ordered NbAs0.5P0.5 [#8], -4.5% uniaxial strain along [100] by r2SCAN -> V/N 16 Å3/atom
ordered Ge0.25Si0.75O2 [#81], +1.6% biaxial strain in the (001) plane by PBEsol -> V/N 16 Å3/atom
CaFeH3 [#221] by PBEsol -> V/N 8 Å3/atom
GeWO5 [I4mm] by r2SCAN -> V/N 16 Å3/atom
Li2SrNb2O7 [#139] by PBEsol -> V/N 12 Å3/atom; vs experiment: volume = 11.76 Å³/atom (diffraction)
HfZr2GeO8 [P-4m2] by MACE-MPA-0 (machine-learned potential) -> V/N 11 Å3/atom
SrPbTi2O6 [#123], +1% biaxial strain in the (001) plane by LDA -> V/N 12 Å3/atom
In3AlPAs3 [#156] by PBE+D3(BJ) -> V/N 27 Å3/atom
Zr3Si3N8 [#174], -1.6% biaxial strain in the (0001) plane by PET-MAD-S 1.6 (machine-learned potential) -> V/N 13 Å3/atom
CaLa2TiO6 [#14] by LDA -> V/N 13 Å3/atom
Ag3P [#194] by PBEsol -> V/N 17 Å3/atom
CoP [#194] by PBEsol -> V/N 12 Å3/atom; vs experiment: CoP (Pnma): volume = 11.66 Å³/atom (diffraction)
InGaPAs [#156], +0.75% uniaxial strain along [0001] by PET-OMAD-S (machine-learned potential) -> V/N 24 Å3/atom
cubic Ag2O [Pn-3m] by PBE -> V/N 19 Å3/atom; vs experiment: volume = 17.50 Å³/atom (diffraction)
Tm9Mn6CoIn14 [#225] by PBE -> V/N 23 Å3/atom
TiSi2O6 [#21] by PET-OMat-S+D3(BJ) (machine-learned potential) -> V/N 16 Å3/atom
CaNbO2S [#123] by LAK -> V/N 17 Å3/atom
ordered Sn0.375Ge0.375Si0.25 [#156], at 1.5 GPa by LDA -> V/N 25 Å3/atom
wurtzite ZnSe [#186], -2.4% biaxial strain in the (10-10) plane by Stillinger-Weber (force field) -> V/N 22 Å3/atom; vs experiment: unstrained ZnSe (P63mc): volume = 22.39 Å³/atom (diffraction)
Nb5N6 [#193], +2.4% uniaxial strain along [11-20] by PBEsol -> V/N 11 Å3/atom; vs experiment: unstrained Nb5N6 (P63/mcm): volume = 11.02 Å³/atom (diffraction)
W2Mo5CrN8 [#6], -3% uniaxial strain along [010] by PBEsol -> V/N 10 Å3/atom
CuAg [#221] by AM05 -> V/N 14 Å3/atom
TiTa2IrCo8 [#8], -1% biaxial strain in the (001) plane by PET-OMat-S (machine-learned potential) -> V/N 12 Å3/atom
CsCl-type CsBr [#221] by WC -> V/N 38 Å3/atom